Compound, Space group, Case, Method, Remark, Result, measured
titanium(IV) telluride (TiTe2), R-3m, -, rVV10, doubtful: it relaxed to a cell whose proportions differ from the given one's by over 8%, electronic density of states near the Fermi level (within about 0.4 eV) 0.577 states/eV per atom, -
La9AlSn2, P4/mmm, "indium at the tin position (In_Sn), substituted fraction x = 1/4", GGA-PBEsol, -, substitution energy 0.77 eV, -
CaCu2Si, R-3m, "(10-10) surface plane, 7.1 Å slab", LDA, -, electronic density of states near the Fermi level (within about 0.2 eV) 0.321 states/eV per atom, -
Ag3F8, P21/c, -, GGA-PBEsol, -, b-axis length 11.54 Å; cell length c 7.292 Å; lattice angle β of the conventional cell 131.8 deg, "a = 5.047, b = 11.054 Å (synchrotron powder XRD, on the paper's own axes)"
Ag2Cu2Al, P3m1, -, r²SCAN, -, unit-cell parameter a 2.799 Å; cell length c 21.61 Å, -
Sr2CuO2ClI, I4mm, -, r²SCAN, -, unit-cell parameter a 3.984 Å; cell length c 18.34 Å; density 4.941 g cm⁻³; average nearest-neighbor distance ⟨dNN⟩ 2.483 Å; minimum interatomic distance 1.992 Å, -
Ti3W2Zn, P4/mmm, "(110) surface plane, 4.5 Å slab", r²SCAN, -, WF 4.51 eV, -
CaNi4Au8, C2/m, "gallium at the gold position (Ga_Au) (14-fold site), substituted fraction x = 1/16", PET-OMAD-S (machine-learned potential), -, substitution energy -0.65 eV, -
RbSb2Se4, P-1, "(001) surface, 9.3 Å film", PBEsol+D3, -, electron affinity 3.29 eV, -
Pd4Ag, Immm, -, EAM (force field), -, cell volume per atom 15.1 Å3/atom, -
H2MgHgO2F2, Pm, -, LDA, -, hole conductivity effective mass (directional harmonic mean) 2.093 m0; Voigt–Reuss–Hill shear modulus 24.40 GPa; E_Hill 67.70 GPa; highest Γ-point phonon frequency of the simulation cell 3183 cm-1; Poisson's ratio (Voigt–Reuss–Hill average) 0.387; polycrystalline P-wave velocity 4.630 km s⁻¹, -
RbCrSe2, R-3m, -, HISS, -, net magnetization 0.75 μB per atom, -
Sc3Hf5P8, R-3m, -, HSE, -, E_f -1.53 eV/atom, -
CsClF6, R-3m, "(11-20) surface plane, 14.3 Å slab", r²SCAN, -, average nearest-neighbor distance ⟨dNN⟩ 1.964 Å; slab thickness d between the centres of the outermost atoms 14.16 Å; minimum interatomic distance 1.760 Å, -
1T-tantalum disulphide, -, -, rev-vdW-DF2, -, cell volume per atom 19.1 Å3/atom, TaS2 (Fmm2): volume 35.06 Å³/atom (diffraction)
ScCr2Te4, C2/m, "(001) surface plane, 12.2 Å slab", HSE, -, WF 5.02 eV, -